Simulation summary

## zirconium mononitride (ZrN) (No. 194)
PBEsol results
volume: 12 Å³/atom
experiment: ZrN (Fm-3m): volume 11.99 Å³/atom (diffraction)

## GdC2 (I4/mmm), (110) surface, 5.2 Å film
r2SCAN+rVV10 results
remark: not the ground state
theoretical band gap: 0.0 eV

## ruthenium metal (Ru), (0001) slab, 8.6 Å film
r2SCAN results
remark: doubtful: it includes the strain energy of another functional's geometry
surface energy: 2.8 J/m2

## Ge3Si(10-10) surface (No. 186), 3.4 Å film, hydrogen-capped
HSE06@PBE results
ionization energy: 5.3 eV

## NbSi2 (P3212), neutral Nb vacancy, 27-atom cell
r2SCAN results
density of states within about 0.4 eV of the Fermi level: 0.311 states/eV per atom

## CuNaCl2(11-20) surface (No. 156), 6.1 Å film
PBE results
electron affinity: 2.6 eV

## tetradymite-type Sb2SeTe2, 2D sheet, 1 layer
r2SCAN+D3(BJ) results
electron affinity: 4.1 eV

## BAs (P63/mmc), sheet, 3 layers
LDA results
theoretical band gap: 0.0 eV
experiment: bulk BAs (cubic, F-43m): band gap 1.81 eV